Computed values

We ran PET-OMat-S (machine-learned potential) on CsAgO (I4/mmm) and found that its average volume per atom is 28 A^3/atom. In experiments on it, the volume is 26.96 Å³/atom (diffraction).

When CoB (P63/mmc) is calculated with GGA-PBEsol, the theoretical bandgap is 0.0 eV. Experimentally, CoB (Pnma) has a band gap of 0 eV (a metal, no gap).

When CoMgO2 (Pmmm, orthorhombic) (-2% biaxial strain in the (100) plane) is calculated with PET-OMat-S (machine-learned potential), the elastic strain energy is 7.987 meV per atom and the ⟨σ∥⟩ (tension positive) is -6.659 GPa.

We ran GGA-PBEsol on Sn3HfS4O4 (Cmmm, orthorhombic) and found that its theoretical bandgap is 0.0 eV.

When MoW2Nb (P2/m, monoclinic) is calculated with GGA-PBE, the electronic DOS in a window of about ±0.2 eV centered on the Fermi energy is 0.425 states/eV per atom and the avg. Fermi velocity vF is 7.575 10⁵ m/s.

We ran GGA-PBEsol on AlFe2Ru3O9 (Cmmm, orthorhombic) (remark: not the ground state; doubtful) and found that its formation energy is -0.6 eV atom⁻¹.

When MoW2S3Se3 (Cm, monoclinic) (+0.75% biaxial strain in the (001) plane) is calculated with optB88-vdW, the average volume per atom is 20 A^3/atom.

When mercury difluoride (HgF2) (Fm-3m, cubic) is calculated with DFT-LDA, the G_Hill is 19.48 GPa, the isotropic Young's modulus in the Voigt–Reuss–Hill (VRH) scheme is 55.43 GPa, the elastic constant C11 is 172.3 GPa, the elastic constant C12 is 92.77 GPa and the elastic constant C44 is 11.55 GPa.